Compound  Space group  experiment  Method  Mean atomic volume [Å³/atom]
P4 Rh4 Zr3  Immm  -  r2SCAN meta-GGA  15.1
Au2 Ca1 Mg3  Pmc21  -  r2SCAN meta-GGA  21.6
Cl6 Li1 Np1 Rb1  P-31c  -  r2SCAN+U  32.1
La1 Li1 Np2 O8  Cmmm  -  r2SCAN meta-GGA  14.7
CaTiRh  P4/nmm  -  r2SCAN meta-GGA  22.3
C22H26Br2CuN2O4  P-1  -  r2SCAN+rVV10  9.5
Sc5ZrIn3  P63/mcm  -  r2SCAN meta-GGA  22.9
Mg1 Sb1 Sn1  Cm  -  r2SCAN+rVV10  31.9
Ba1 F6 K1 Zn1  P312  -  r2SCAN meta-GGA  17.9
Mg1 Ni1 Pt1 Zr1  F-43m  -  r2SCAN meta-GGA  16.2
Fe1 H5 Pa1  Immm  -  r2SCAN meta-GGA  7.7
La1 Pd5 Si2 Y1  P4/mmm  -  r2SCAN meta-GGA  17.8
LaFeC  C2/m  -  r2SCAN meta-GGA  17.6
MoF5  C2/c  MoF5 (C2/m): volume 14.65 Å³/atom (diffraction)  r2SCAN+U+rVV10  13.1
Al6 Ba2 O11  Pnnm  -  r2SCAN meta-GGA  12.5
C2H12F4N2O2V  P21  -  r2SCAN+U+rVV10  7.9